YInN2 (I4/mmm) was studied in SevenNet-0 (machine-learned potential), where its cell volume per atom equals 14.0 Å3/atom.
Within PBE, Mg3ZnO4 (Cmmm) is found to have a cell volume per atom of 9.7 Å3/atom.
InGaN2 (P-4m2) (-1% equibiaxial strain in (001)) was studied in PBEsol, where its cell volume per atom equals 13.2 Å3/atom.
Sr2NbWO6 (P4/m) was studied in PBEsol, where its cell volume per atom equals 12.7 Å3/atom.
PbSi3Ge4 (Amm2) was studied in SevenNet-0 (machine-learned potential), where its cell volume per atom equals 24.6 Å3/atom.
Within PET-OMat-S (machine-learned potential), pyrite-type CdSe2 is found to have a cell volume per atom of 25.8 Å3/atom.
Within PBE+D3(BJ), Zn2AsBr (P2) (+0.8% equibiaxial strain in (001)) is found to have a cell volume per atom of 22.9 Å3/atom.
PbFCl-type ZrOS was studied in LDA, where its cell volume per atom equals 13.1 Å3/atom. Measurements on ZrOS (P213) find a volume of 15.40 Å³/atom (diffraction).
FePtAuNi (Pmmm) (pressurized to 2 GPa) was studied in PBE, where its cell volume per atom equals 14.1 Å3/atom.
Within PBEsol, W3MoGeSi7 (Cm) (+3.6% equibiaxial strain in (001)) is found to have a cell volume per atom of 14.3 Å3/atom.
Within PET-MAD-S 1.6 (machine-learned potential), Rb2InScF6 (Fm-3m) is found to have a cell volume per atom of 19.4 Å3/atom.
Ba3Hf2SnO9 (P4/mmm) (at 4 GPa) was studied in SevenNet-l3i5 (machine-learned potential), where its cell volume per atom equals 14.4 Å3/atom.